Task: estimate the r2SCAN result for Ge$_{2}$NiRu in Pmn2$_{1}$ (biaxially strained by -2% in the (010) plane).
Answer: cell parameter a 3.102 Å, unit-cell parameter b 5.702 Å, lattice constant c 6.244 Å, mass per unit volume 9.172 g/cm^3, ⟨d$_{NN}$⟩ 2.391 Å and shortest Ni–neighbor distance in the first coordination shell 2.399 Å

Q: What does PBE give for ordered Sc$_{0.5}$In$_{0.5}$N in C2/m (-0.8% uniaxial deformation along [001])?
A: The cell parameter a is 16.94 Å, the unit-cell parameter b is 3.273 Å, the lattice constant c is 5.610 Å, the mass per unit volume is 6.353 g/cm^3, the ⟨d$_{NN}$⟩ is 2.283 Å and the shortest Sc–neighbor distance in the first coordination shell is 2.249 Å.

Task: estimate the PBE result for LuMn6Pb6 in P6/mmm.
Answer: cell parameter a 5.705 Å and lattice constant c 9.549 Å

Q: What does PBEsol give for PbHfO2S in Pmm2 (at 12 GPa)?
A: The cell parameter a is 4.007 Å, the unit-cell parameter b is 4.899 Å, the lattice constant c is 4.007 Å, the mass per unit volume is 9.495 g/cm^3, the ⟨d$_{NN}$⟩ is 2.257 Å and the shortest O–neighbor distance in the first coordination shell is 2.002 Å.

Q: What does PBEsol give for AsCs$_{2}$I$_{6}$Li in P4/mmm (biaxially strained by +1% in the (001) plane)?
A: The cell parameter a is 5.761 Å, the lattice constant c is 11.87 Å, the mass per unit volume is 4.677 g/cm^3, the ⟨d$_{NN}$⟩ is 3.060 Å, the shortest Li–neighbor distance in the first coordination shell is 2.880 Å and the longest Li–neighbour distance in the first coordination sphere is 3.126 Å.

Q: What does PBE give for Al$_{2}$N$_{7}$Sc$_{4}$Y in R3m (at 12 gigapascals)?
A: The cell parameter a is 3.104 Å, the lattice constant c is 52.96 Å, the mass per unit volume is 4.744 g/cm^3, the ⟨d$_{NN}$⟩ is 2.171 Å, the shortest Al–neighbor distance in the first coordination shell is 2.103 Å and the longest Al–neighbour distance in the first coordination sphere is 2.106 Å.

Q: What does PBE+U give for MnO$_{9}$Sb$_{2}$Sr$_{3}$ in P6$_{3}$/mmc?
A: The cell parameter a is 5.820 Å and the lattice constant c is 14.72 Å.

Q: What does PBE give for CdPbSe$_{2}$ in P3m1?
A: The cell parameter a is 4.428 Å, the lattice constant c is 8.190 Å, the mass per unit volume is 5.702 g/cm^3 and the ⟨d$_{NN}$⟩ is 2.759 Å.

Q: What does PBE give for Al$_{2}$GaP$_{3}$ in Cm?
A: The cell parameter a is 20.18 Å, the unit-cell parameter b is 3.889 Å, the lattice constant c is 6.388 Å, the mass per unit volume is 2.870 g/cm^3, the ⟨d$_{NN}$⟩ is 2.381 Å and the angle between the a and c axes of the conventional cell is 90.01 °.

Task: estimate the PBEsol result for Al$_{2}$N$_{3}$Ti in Pmmn.
Answer: cell parameter a 2.887 Å, unit-cell parameter b 4.096 Å, lattice constant c 8.789 Å, mass per unit volume 4.596 g/cm^3 and ⟨d$_{NN}$⟩ 2.021 Å

Q: What does r2SCAN give for η-AuSn$_{4}$ in Ccce?
A: The cell parameter a is 6.590 Å, the unit-cell parameter b is 11.92 Å, the lattice constant c is 6.489 Å, the mass per unit volume is 8.754 g/cm^3 and the ⟨d$_{NN}$⟩ is 2.894 Å.
In the lab, AuSn4 (Ccce) shows a = 6.516 Å (298 K, Bond X-ray diffractometry, on the paper's own axes). In the lab, AuSn4 (Aea2) shows a density of 8.931 g/cm³ (297.8 K, specific gravity of alloy at this composition).

Q: What does PBEsol give for δ-WN in P-6m2?
A: The cell parameter a is 2.845 Å, the lattice constant c is 2.882 Å, the mass per unit volume is 16.27 g/cm^3, the ⟨d$_{NN}$⟩ is 2.185 Å, the shortest N–neighbor distance in the first coordination shell is 2.185 Å and the longest N–neighbour distance in the first coordination sphere is 2.185 Å.
Measurements on it find a = 2.893, c = 2.826 Å (delta, hexagonal) and a density of 15940 kg/m³ (hexagonal).

Task: estimate the PBEsol result for BaBiSr in I4/mmm.
Answer: cell parameter a 5.065 Å, lattice constant c 18.55 Å, mass per unit volume 6.058 g/cm^3, ⟨d$_{NN}$⟩ 3.425 Å, shortest Bi–neighbor distance in the first coordination shell 3.347 Å and longest Bi–neighbour distance in the first coordination sphere 3.666 Å

Q: What does PBE give for ordered Hf$_{0.4}$Zr$_{0.6}$C in R-3m (biaxially strained by +0.5% in the (10-10) plane)?
A: The cell parameter a is 3.311 Å, the lattice constant c is 40.78 Å, the mass per unit volume is 8.855 g/cm^3, the ⟨d$_{NN}$⟩ is 2.340 Å, the shortest Hf–neighbor distance in the first coordination shell is 2.329 Å and the longest Hf–neighbour distance in the first coordination sphere is 2.342 Å.

Q: What does r2SCAN+D3(BJ) give for ordered W$_{0.5}$Mo$_{0.5}$Se$_{2}$ in P-6m2 (biaxially strained by -1% in the (0001) plane)?
A: The cell parameter a is 3.269 Å, the lattice constant c is 13.09 Å, the mass per unit volume is 8.163 g/cm^3, the ⟨d$_{NN}$⟩ is 2.522 Å, the shortest W–neighbor distance in the first coordination shell is 2.525 Å and the longest W–neighbour distance in the first coordination sphere is 2.525 Å.

Q: What does PBEsol give for C$_{7}$GeSi$_{8}$ in Pm (biaxially strained by -1% in the (100) plane)?
A: The cell parameter a is 5.578 Å, the unit-cell parameter b is 3.094 Å, the lattice constant c is 10.57 Å, the mass per unit volume is 3.519 g/cm^3, the ⟨d$_{NN}$⟩ is 1.903 Å and the shortest C–neighbor distance in the first coordination shell is 1.844 Å.

Q: What does PBEsol give for CoIrRu$_{2}$Si$_{8}$ in R3m?
A: The cell parameter a is 3.800 Å, the lattice constant c is 41.16 Å, the mass per unit volume is 6.562 g/cm^3 and the ⟨d$_{NN}$⟩ is 2.374 Å.

Task: estimate the PBE+D3(BJ) result for Mo4SSe5Te2 in P3m1 (+0.8% biaxial strain in the (0001) plane).
Answer: cell parameter a 3.337 Å, lattice constant c 25.63 Å, mass per unit volume 7.160 g/cm^3, ⟨d$_{NN}$⟩ 2.545 Å, shortest Mo–neighbor distance in the first coordination shell 2.424 Å and longest Mo–neighbour distance in the first coordination sphere 2.706 Å

Task: estimate the PBEsol result for Ca3WO6 in R-3 (at 8 GPa).
Answer: cell parameter a 9.173 Å, lattice constant c 10.68 Å, mass per unit volume 5.122 g/cm^3, ⟨d$_{NN}$⟩ 2.012 Å, shortest O–neighbor distance in the first coordination shell 1.916 Å and longest O–neighbour distance in the first coordination sphere 1.924 Å

Q: What does PBEsol give for CoFe$_{2}$Ni$_{2}$Pt$_{3}$ in Pmm2?
A: The cell parameter a is 3.707 Å, the unit-cell parameter b is 3.719 Å, the lattice constant c is 7.299 Å, the mass per unit volume is 14.41 g/cm^3, the ⟨d$_{NN}$⟩ is 2.581 Å and the shortest Pt–neighbor distance in the first coordination shell is 2.568 Å.

Task: estimate the LDA result for CoGe$_{2}$Ni in Pmc2$_{1}$ (+0.5% uniaxial deformation along [010]).
Answer: cell parameter a 3.329 Å, unit-cell parameter b 5.823 Å, lattice constant c 5.187 Å, mass per unit volume 8.681 g/cm^3, ⟨d$_{NN}$⟩ 2.291 Å and shortest Co–neighbor distance in the first coordination shell 2.285 Å

Q: What does PBEsol give for In2Al2AsSb3 in Pmm2 (-1.6% biaxial strain in the (100) plane)?
A: The cell parameter a is 4.457 Å, the unit-cell parameter b is 4.355 Å, the lattice constant c is 12.17 Å, the mass per unit volume is 5.089 g/cm^3, the ⟨d$_{NN}$⟩ is 2.633 Å and the shortest In–neighbor distance in the first coordination shell is 2.644 Å.

Task: estimate the PBE result for Al$_{8}$Cu$_{4}$Y in I4/mmm.
Answer: cell parameter a 8.806 Å, lattice constant c 5.139 Å, mass per unit volume 4.658 g/cm^3, ⟨d$_{NN}$⟩ 2.637 Å, shortest Y–neighbor distance in the first coordination shell 3.066 Å and longest Y–neighbour distance in the first coordination sphere 3.368 Å
Experimentally, it has a = 8.72, c = 5.16 Å (CeMn4Al8 type).

Task: estimate the PBE result for CN$_{4}$Ti$_{4}$V in R3m (biaxially strained by +0.75% in the (0001) plane).
Answer: cell parameter a 3.022 Å, lattice constant c 36.49 Å, mass per unit volume 5.357 g/cm^3, ⟨d$_{NN}$⟩ 2.118 Å, shortest N–neighbor distance in the first coordination shell 2.095 Å and longest N–neighbour distance in the first coordination sphere 2.155 Å